DFT results

MnCdO4 [Imma], at 9 GPa by DFT (PBEsol) → net magnetic moment μ 0.49 μB/atom
NiCo₂Fe [P3m1, no. 156], cell parameters taken from IrCo₂Ni by DFT (PBE) → net magnetic moment μ 1.67 μB/atom
CoAg₂Sb [Fm-3m, no. 225], cell parameters taken from Ag₂CoAl by r2SCAN+rVV10 (remark: doubtful) → net magnetic moment μ 0.40 μB/atom
L12 FePd₃ [Pm-3m, no. 221], under biaxial strain of +2.4% in the (001) plane by DFT (PBEsol) → net magnetic moment μ 1.06 μB/atom; vs lab value: unstrained FePd3 (Cu3Au type, Pm-3m): saturation moment per atom = 1.1 μB (polycrystal, atomically ordered, extrapolated to 0 K, magnetisation)
TaFeO₄ [F222, no. 22], under uniaxial strain of +1.6% in the [100] direction by mBJ → net magnetic moment μ 0.00 μB/atom
rhombohedral FeBiO₃ by optB86b-vdW → net magnetic moment μ 0.00 μB/atom; vs lab value: FeBiO3 (perovskite): saturation moment per atom = 0.01 μB (in a saturating field, 5 K, weak ferromagnetism of canted antiferromagnet, epitaxial film, SQUID magnetometry)
NbRuSr₂O₆ [I4/m, no. 87], under biaxial strain of -0.75% in the (001) plane by r2SCAN meta-GGA → net magnetic moment μ 0.10 μB/atom
SrCeAlO4 [I4mm] by HSE03 → net magnetic moment μ 0.14 μB/atom
RuNdO₃ [Pm-3m, no. 221] by LAK → net magnetic moment μ 1.02 μB/atom
MnNaP₂O₇ [P-1, no. 2] by PBE+U → net magnetic moment μ 0.36 μB/atom
Co2RuSi [Fm-3m], on the lattice of Co2FeSi by DFT-LDA → net magnetic moment μ 0.69 μB/atom
VNbO4 [Cmmm] by DFT (PBEsol) → net magnetic moment μ 0.30 μB/atom
VErO₄ [I-4m2, no. 119], cell parameters taken from ErTaO₄ by r2SCAN meta-GGA → net magnetic moment μ 0.50 μB/atom
NiPdPtFe [Cmmm, no. 65], under biaxial strain of +1.5% in the (001) plane by DFT (PBE) → net magnetic moment μ 1.06 μB/atom
MnCaF₄ [I4/mcm, no. 140], under biaxial strain of -2.4% in the (001) plane by PBEsol+U → net magnetic moment μ 0.83 μB/atom
Co₂AgAsO₄ [Pmn2₁, no. 31] by PBE+U → net magnetic moment μ 0.00 μB/atom
rhombohedral CrCl₃, under uniaxial strain of -1.5% in the [11-20] direction by vdW-DF-C09 → net magnetic moment μ 0.75 μB/atom; vs lab value: unstrained CrCl3 (rhombohedral low-temperature phase, R-3): saturation moment per atom = 0.75 μB (in a saturating field, 2 K, magnetization)
FeMg₃Te₄ [P-4m2, no. 115], under biaxial strain of +3.6% in the (110) plane by DFT-LDA → net magnetic moment μ 0.00 μB/atom
AlRuLa₂O₆ [I4/m, no. 87] by HSE03 → net magnetic moment μ 0.10 μB/atom
CrAgSSe [R3m, no. 160], under 3 GPa pressure by PBEsol+U → net magnetic moment μ 0.75 μB/atom
FeNi [P-6m2, no. 187] by DFT (PBEsol) → net magnetic moment μ 1.58 μB/atom; vs lab value: Fe0.5Ni0.5 (alloy, Fm-3m): saturation moment per atom = 1.56 μB (single crystal, 300 K, disordered, volume magnetization)
CoZnRb₂Cl₆ [P-3m1, no. 164] by HSE06 hybrid DFT → net magnetic moment μ 0.30 μB/atom
PtCo₂Fe [Pmm2, no. 25], +2.4% uniaxial deformation along [010], cell otherwise fixed by AM05 → net magnetic moment μ 1.58 μB/atom
BiInCo₄ [P-6m2, no. 187] by r2SCAN meta-GGA → net magnetic moment μ 0.95 μB/atom
Sn₂Mn₃V₃ [Pm, no. 6], under uniaxial strain of +1% in the [010] direction by DFT-LDA → net magnetic moment μ 0.35 μB/atom
MnCaN₂ [P6₃/mmc, no. 194], under biaxial strain of +1.5% in the (11-20) plane by DFT (PBE) → net magnetic moment μ 0.74 μB/atom
Pb2MnFeO6 [P4/mmm] by DFT-LDA → net magnetic moment μ 0.60 μB/atom
CsCl-type CoSi [Pm-3m] by DFT-LDA → net magnetic moment μ 0.11 μB/atom
antiperovskite MgCo3C [Pm-3m] by DFT (PBE) → net magnetic moment μ 0.21 μB/atom
Fe₁₇Sc₂C₃ [R-3m, no. 166] by revPBE → net magnetic moment μ 1.36 μB/atom
CrFeO3 [R32] by DFT (PBE) → net magnetic moment μ 0.00 μB/atom
Mn₃WNa₂O₈ [C2/c, no. 15] by PBE+U → net magnetic moment μ 0.93 μB/atom